Calculated properties

Q: What does DFT (LDA) give for Pb₆S₃SeTe₂ [No. 12] (remark: doubtful: the gap is so narrow that the bands may be inverted)?
A: The CBM effective mass is 0.10 mₑ.

Q: What does PBE+D3(BJ) give for BiGaIn₂Se₆ [No. 146] (sheared by +3.6% between the [11-20] and [0001] axes)?
A: The CBM effective mass is 0.24 mₑ.

Q: What does rev-vdW-DF2 give for half-Heusler NiSnTi [No. 216] (+2.25% biaxial strain in (001), no Poisson relaxation)?
A: The strain energy per atom is 15.44 meV atom⁻¹ and the direction-averaged in-plane stress σ_ip (positive for tension) is 5.903 GPa.

Task: estimate the DFT-PBEsol result for Al₄As₃Sb [No. 215].
Answer: calculated minimum direct band gap 0.672 eV

Q: What does PET-OMat-S (machine-learned potential) give for ZrBrCl [P4/nmm]?
A: The mean atomic volume is 24.0 Å³ per atom.

Task: estimate the DFT (LDA) result for Pb2NbTiO6 [P4/mmm] (+2.4% biaxial strain in the (110) plane).
Answer: ε_⊥ (normal to the (110) plane) -2.285 %

Task: estimate the PBE+D3(BJ) result for GaInS₂ [No. 187] (ε_biax = +4.5% in the (0001) plane).
Answer: ε_⊥ (normal to the (0001) plane) -2.884 %

Task: estimate the DFT-r2SCAN result for Co [Fd-3m].
Answer: total magnetic moment per atom 1.87 μB/atom
When Co (P63/mmc) is measured, the saturation moment per atom is 1.7 μB (0 K).

Q: What does DFT-PBEsol give for BaSrZr2O6 [Amm2]?
A: The CBM effective mass is 0.51 mₑ.

Q: What does DFT-r2SCAN give for Cl₄K₂Pd [No. 123] (ε_biax = +2.4% in the (100) plane)?
A: The mean atomic volume is 30.2 Å³ per atom.
In experiments on unstrained Cl4K2Pd (P4/mmm), the volume is 28.77 Å³/atom (diffraction).

Q: What does DFT-PBE give for AlCu₂Pt [No. 65]?
A: The DOS near E_F (about ±0.2 eV) is 0.379 states/eV per atom and the mean carrier speed at the Fermi energy is 6.544 10⁵ m/s.

Task: estimate the PBE+D3(BJ) result for S₂Se₃Te₃Ti₄ [No. 156].
Answer: mean atomic volume 21.6 Å³ per atom

Task: estimate the GW (G0W0 from PBE) result for GeSi [No. 156].
Answer: calculated minimum direct band gap 0.878 eV

Task: estimate the DFT (LDA) result for F₁₀Pb₃Ti [No. 47] (remark: doubtful).
Answer: CBM effective mass 6.91 mₑ

Task: estimate the DFT-PBEsol result for 1:2 ordered perovskite Ba₃MgNb₂O₉.
Answer: CBM effective mass 0.72 mₑ

Task: estimate the DFT (LDA) result for O₂Sn [No. 137].
Answer: mean atomic volume 11.1 Å³ per atom
In experiments on O2Sn (P42/mnm), the volume is 11.92 Å³/atom (diffraction).

Task: estimate the HSE06@PBE result for LaMoO₅Tl [No. 129] (under 3 GPa).
Answer: calculated minimum direct band gap 4.462 eV

Q: What does HSE06@PBE give for HgZnS2 [P3m1] (+3% uniaxial strain along [11-20])?
A: The calculated bandgap is 1.40 eV.

Task: estimate the DFT-PBEsol result for SnGeSi6O16 [C2] (-1% biaxial strain in the (010) plane).
Answer: hole eff. mass (directional harmonic avg.) 3.215 mₑ, strain energy per atom 0.623 meV atom⁻¹ and direction-averaged in-plane stress σ_ip (positive for tension) -0.416 GPa

Q: What does rev-vdW-DF2 give for PbZnS2 [P-6m2]?
A: The D_calc is 5.067 g/cm3, the average nearest-neighbor distance ⟨d_NN⟩ is 2.476 Å, the lattice parameter along the a axis is 3.882 Å, the lattice parameter c is 16.91 Å and the average of the 3 shortest interatomic distances from the S site is 2.476 Å.

Task: estimate the DFT-PBE result for Co₃Fe₄Ni [No. 229].
Answer: lattice parameter along the a axis 5.691 Å, D_calc 8.268 g/cm3 and average nearest-neighbor distance ⟨d_NN⟩ 2.464 Å

Task: estimate the DFT-PBEsol result for ClLiNNb [No. 187].
Answer: calculated bandgap 0.00 eV

Task: estimate the DFT-PBEsol result for C₂SiTa [No. 156].
Answer: DOS near E_F (about ±0.2 eV) 0.284 states/eV per atom

Task: estimate the DFT-PBEsol result for Li₃O₁₂W₄ [No. 229].
Answer: ΔH_f -2.17 eV/atom

Q: What does GW (G0W0 from LDA) give for zinc-blende CdS [F-43m]?
A: The calculated minimum direct band gap is 1.997 eV.
Experimentally, it has a band gap of 2.5 eV (cubic, direct).

Task: estimate the MACE-MPA-0 (machine-learned potential) result for CaO₉Ta₂Y₂ [No. 139] (under 4 GPa).
Answer: mean atomic volume 13.3 Å³ per atom

Task: estimate the PET-OMat-S (machine-learned potential) result for AgCo₂Ni [No. 139].
Answer: bulk modulus K 160 GPa

Q: What does DFT-PBEsol give for EuHfKNbO₆ [No. 216]?
A: The mean atomic volume is 13.2 Å³ per atom.

Task: estimate the DFT (LDA) result for 4H-SZn [No. 186] (ε_biax = +3.6% in the (0001) plane).
Answer: strain energy per atom 23.66 meV atom⁻¹ and direction-averaged in-plane stress σ_ip (positive for tension) 5.285 GPa

Q: What does MACE-MPA-0 (machine-learned potential) give for BiIn₂LuO₆ [No. 164]?
A: The mean atomic volume is 14.8 Å³ per atom.

Q: What does DFT-PBEsol give for Al₂S₄Zn [No. 227]?
A: The mean atomic volume is 17.7 Å³ per atom.
In experiments on Al2S4Zn (Fd-3m), the volume is 17.88 Å³/atom (diffraction).

Task: estimate the PBE+D3(BJ) result for trigonal I₃Sb (ε_biax = +0.5% in the (0001) plane).
Answer: strain energy per atom 0.193 meV atom⁻¹ and direction-averaged in-plane stress σ_ip (positive for tension) 0.151 GPa